First-principles data

fluorite-type LuH2 [Fm-3m, no. 225], at p = 8 GPa by LDA → calculated band gap 0.00 eV [measured: LuH2 (cubic fluorite, Fm-3m) at ambient pressure: band gap 0 eV (metallic, no gap)]